compound & symmetry & system & lab value & functional & result \\
\hline
CrPCl & P-6m2 & at 2 GPa & - & rev-vdW-DF2 & lattice constant a 3.438 Å; lattice constant c 11.14 Å; density 3.447 g/cm³; mean distance to the nearest neighbour 2.390 Å; shortest distance from P to its first shell of neighbours 2.254 Å; longest distance from P to its first shell of neighbours 2.283 Å \\
β-Ge3N4 & P63/m & - & a = 8.038, c = 3.074 Å (β); Ge3N4 (rhombohedral, R-3): density = 5.25 g/cm³ (pycnometry) & DFT (PBE) & lattice constant a 8.129 Å; lattice constant c 3.114 Å; density 5.104 g/cm³; mean distance to the nearest neighbour 1.854 Å; shortest distance from N to its first shell of neighbours 1.852 Å; longest distance from N to its first shell of neighbours 1.865 Å \\
cubic PtVBa$_{2}$O$_{6}$ & No. 225 & - & - & PBE+U & lattice constant a 8.091 Å \\
hexagonal SnFe$_{3}$ & - & ISPIN = 1 & SnFe3 (P63/mmc): a = 5.464, c = 4.353 Å (powder, X-ray diffraction) & DFT (PBE) & lattice constant a 5.333 Å; lattice constant c 4.169 Å; density 9.258 g/cm³; mean distance to the nearest neighbour 2.515 Å \\
clinopyroxene MgGeO$_{3}$ & No. 15 & - & a = 9.604, b = 8.937, c = 5.16 Å (298 K, X-ray powder diffraction, on the paper's own axes); MgGeO3 (ilmenite, R-3): density = 4.97 g/cm³ & DFT (PBE) & lattice constant a 9.719 Å; lattice constant b 9.054 Å; lattice constant c 5.228 Å; density 4.265 g/cm³; mean distance to the nearest neighbour 1.820 Å; β of the conventional cell 101.1 ° \\
HfNbCrN3 & P3m1 & - & - & DFT (PBEsol) & lattice constant a 3.092 Å; lattice constant c 7.320 Å; density 10.01 g/cm³; mean distance to the nearest neighbour 2.137 Å; shortest distance from N to its first shell of neighbours 2.055 Å; longest distance from N to its first shell of neighbours 2.216 Å \\
tetragonal Ni$_{3}$Fe$_{2}$Mn & No. 123 & +0.5% (001) biaxial strain & - & DFT (PBEsol) & lattice constant a 2.465 Å; lattice constant c 10.65 Å; density 8.795 g/cm³; mean distance to the nearest neighbour 2.465 Å; shortest distance from Fe to its first shell of neighbours 2.465 Å; longest distance from Fe to its first shell of neighbours 2.507 Å \\
orthorhombic NiPd$_{5}$Ge$_{3}$ & No. 38 & -1.6% (001) biaxial strain & - & DFT (r2SCAN) & lattice constant a 3.472 Å; lattice constant b 11.26 Å; lattice constant c 6.623 Å; density 10.37 g/cm³; mean distance to the nearest neighbour 2.453 Å; shortest distance from Ni to its first shell of neighbours 2.382 Å \\
hexagonal VNb$_{4}$C$_{2}$N$_{3}$ & No. 187 & - & - & DFT (PBE) & lattice constant a 2.965 Å; lattice constant c 14.12 Å; density 7.549 g/cm³; mean distance to the nearest neighbour 2.199 Å \\
orthorhombic Fe$_{3}$Y$_{2}$LuGe$_{6}$ & No. 65 & - & - & DFT (PBE) & lattice constant a 5.421 Å; lattice constant b 18.58 Å; lattice constant c 8.201 Å \\
trigonal InScYN$_{3}$ & No. 156 & -0.8% (11$\bar{2}$0) biaxial strain & - & DFT (PBEsol) & lattice constant a 3.301 Å; lattice constant c 7.870 Å; density 6.458 g/cm³; mean distance to the nearest neighbour 2.284 Å; shortest distance from In to its first shell of neighbours 2.302 Å; longest distance from In to its first shell of neighbours 2.351 Å \\
paraelectric SbSI & - & +2.4% uniaxial strain parallel to [010] & SbSI (Pnma): a = 8.533, b = 4.104, c = 10.142 Å (powder, 300 K, synchrotron XRD, on the paper's own axes); unstrained SbSI (Pnma): density = 5.33 g/cm³ (308 K, X-ray) & r²SCAN+D3(BJ) & lattice constant a 8.608 Å; lattice constant b 4.179 Å; lattice constant c 10.13 Å; density 5.115 g/cm³; mean distance to the nearest neighbour 2.684 Å; shortest distance from S to its first shell of neighbours 2.470 Å \\